LDA run on tetragonal PtCoB₂ in I4̄m2, tetragonal, +1.5% biaxial strain in the (001) plane, other dimensions held finished: density of electronic states g(E) within roughly 0.2 eV on either side of the Fermi level = 0.275 states/eV per atom
PBE+D3(BJ) run on MoReS3Se in P3m1, -1% biaxial strain in the (0001) plane finished: density of electronic states g(E) within roughly 0.2 eV on either side of the Fermi level = 0.359 states/eV per atom, energy relative to the unstrained structure = 1.921 meV atom⁻¹, mean in-plane normal stress in the tension-positive convention = -1.944 GPa
LDA run on monoclinic ordered Sn₀.₂₅Ge₀.₇₅Te in Pm, monoclinic, -3% biaxial strain in the (001) plane (remark: doubtful) finished: density of electronic states g(E) within roughly 0.2 eV on either side of the Fermi level = 0.101 states/eV per atom
PBE+D3(BJ) run on rock-salt indium nitride in Fm3̄m, cubic finished: density of electronic states g(E) within roughly 0.2 eV on either side of the Fermi level = 0.011 states/eV per atom
LDA run on MnCo3Pt2Pd2 in Pmmm finished: density of electronic states g(E) within roughly 0.2 eV on either side of the Fermi level = 1.667 states/eV per atom, spin polarization near the Fermi level = -11.21 %, maximum local spin moment = 2.203 μB
r²SCAN run on hexagonal NbWS₄ in P6̄m2, hexagonal finished: density of electronic states g(E) within roughly 0.2 eV on either side of the Fermi level = 0.422 states/eV per atom
AM05 run on orthorhombic TaSi₄C₅ in Imm2, orthorhombic finished: density of electronic states g(E) within roughly 0.2 eV on either side of the Fermi level = 0.196 states/eV per atom
r²SCAN run on PtInSn in F-43m, +3.6% uniaxial strain along [001], other dimensions held finished: density of electronic states g(E) within roughly 0.2 eV on either side of the Fermi level = 0.311 states/eV per atom, Fermi velocity averaged over the Fermi surface = 10.64 10⁵ m/s
GGA-PBEsol run on cubic manganese in Im3̄m, cubic (remark: not the ground state) finished: density of electronic states g(E) within roughly 0.2 eV on either side of the Fermi level = 2.017 states/eV per atom, Fermi velocity averaged over the Fermi surface = 2.846 10⁵ m/s, spin polarization near the Fermi level = 40.38 %, Voigt–Reuss–Hill shear modulus = 57.40 GPa, E_VRH = 160.6 GPa, elastic modulus C11 = 278.4 GPa [lab value: Mn (I-43m): shear modulus = 76.5 GPa; Mn (α, I-43m): Young's modulus = 198 GPa (298 K)]
LDA run on monoclinic ordered W₀.₅Mo₀.₅Si₂ in C2/m, monoclinic, +0.75% biaxial strain in the (001) plane finished: density of electronic states g(E) within roughly 0.2 eV on either side of the Fermi level = 0.098 states/eV per atom
LDA (VWN) run on In2GaTe2Se in Immm, +3% uniaxial strain along [010] finished: density of electronic states g(E) within roughly 0.2 eV on either side of the Fermi level = 0.364 states/eV per atom
SCAN run on fct iron platinum finished: density of electronic states g(E) within roughly 0.2 eV on either side of the Fermi level = 0.576 states/eV per atom, Fermi velocity averaged over the Fermi surface = 5.718 10⁵ m/s, spin polarization near the Fermi level = -51.75 %, maximum local spin moment = 3.218 μB [lab value: ordered moment = 2.8 μB (for Fe, by neutron diffraction, on a bulk sample)]
GGA-PBEsol run on fcc lanthanum in Fm3̄m, cubic (remark: doubtful) finished: density of electronic states g(E) within roughly 0.2 eV on either side of the Fermi level = 1.762 states/eV per atom
LAK run on trigonal LaAl₂Ge₂ in P3̄m1, trigonal finished: density of electronic states g(E) within roughly 0.2 eV on either side of the Fermi level = 0.334 states/eV per atom
r²SCAN run on 1T-niobium ditelluride in P3̄m1, trigonal finished: density of electronic states g(E) within roughly 0.2 eV on either side of the Fermi level = 0.605 states/eV per atom, Fermi velocity averaged over the Fermi surface = 4.866 10⁵ m/s
GGA-PBEsol run on cubic perovskite cadmium titanate in Pm3̄m, cubic finished: density of electronic states g(E) within roughly 0.2 eV on either side of the Fermi level = 0.016 states/eV per atom